With GGA-PBEsol, we obtain for Cd on the Al site (Cd_Al) (next to 4 Sb) in In2Al2PSb3 in P3m1 (Cd doping level: 12.5%) a lattice parameter a of 4.356 angstrom, a unit-cell parameter c of 14.45 angstrom, an average distance from the impurity site to the 4 nearest atoms of 2.732 angstrom and a per-atom volume change ΔV/V0 of 0.579 %.
With GGA-PBE, we obtain for Mg3Cd3SeS5 in P31m an average electron effective mass of 0.18 m₀.
With GGA-PBEsol, we obtain for ordered Ta0.5Nb0.5 in Cmmm a lattice parameter a of 3.276 angstrom, a lattice parameter b of 4.641 angstrom, a unit-cell parameter c of 4.625 angstrom, a mass per unit volume of 12.93 g/cm^3, a ⟨dNN⟩ of 2.834 angstrom and a shortest interatomic distance d_min of 2.834 angstrom.
With GGA-PBEsol, we obtain for ordered Rb0.25Na0.75F in Pm-3m (remark: doubtful: the cell and its end members may not have kept one structure) a mixing enthalpy with respect to Fm-3m NaF and Fm-3m RbF of 138.2 meV per atom.
With SevenNet-l3i5 (machine-learned potential), we obtain for PdNiSi2 in Pmn21 a VRH shear modulus G of 36.03 GPa and a polycrystalline Young's modulus (Hill) of 100.4 GPa.
Calculations on a neutral vacant Pt site (Va_Pt) in PtPdSi in I-4m2 (24-atom supercell) with r²SCAN yield a mean density of states in a window of roughly ±0.4 eV centred on EF of 0.390 states/eV per atom.
With r²SCAN+SOC, we obtain for the (110) facet of PbBi in P4/mmm (film thickness 10.0 Å) (remark: doubtful) a mean density of states in a window of roughly ±0.2 eV centred on EF of 0.579 states/eV per atom.
In experiments on unstrained PtS2 (P-3m1), the band gap is 0.95 eV. With r²SCAN, we obtain for PtS2 in P-3m1 (under -0.8% of biaxial strain in the (0001) plane) a calculated largest Eg near the Fermi energy of 0.345 eV and a calculated HOMO-LUMO gap of 0.345 eV.
Calculations on the (0001) facet of beta-Si3N4 in P63/m (film thickness 7.3 Å) with r²SCAN+D4 yield an ionization potential (IP) of 6.01 eV.
With r²SCAN+D3(BJ), we obtain for SnGe3S6Se2 in P1 a V/N of 25.4 A^3/atom.
Experimentally, NaS (R-3m) has a volume of 26.23 Å³/atom (diffraction). With GGA-PBE, we obtain for α-NaS a V/N of 23.3 A^3/atom.
Calculations on a neutral vacant Be site (Va_Be) (4-fold site) in BaBe3O4 in P-62c (64-atom supercell) with r²SCAN yield a total spin magnetic moment of the cell of 2 Bohr magnetons and a maximum atom-resolved spin moment of 0.260 Bohr magnetons.
With SevenNet-0 (machine-learned potential), we obtain for a neutral vacant Pt site (Va_Pt) (site 2 of 2) in TiPt3 in Cmmm (32-atom supercell at -0.5% equibiaxial strain parallel to (110), Pt-rich growth conditions) a defect formation enthalpy ΔHf of 1.35 eV.
Calculations on the (010) facet of TiIrSi2 in P21/m (film thickness 8.0 Å) with GGA-PBE yield a mean density of states in a window of roughly ±0.2 eV centred on EF of 0.621 states/eV per atom.
With LDA, we obtain for the (010) surface of Pd2GeSi in Pmc21 (18.8 Å film) a mean density of states in a window of roughly ±0.2 eV centred on EF of 0.386 states/eV per atom.
With HSEsol, we obtain for a 2D sheet of Hf2SSe2Te an electron affinity (EA) of 4.77 eV.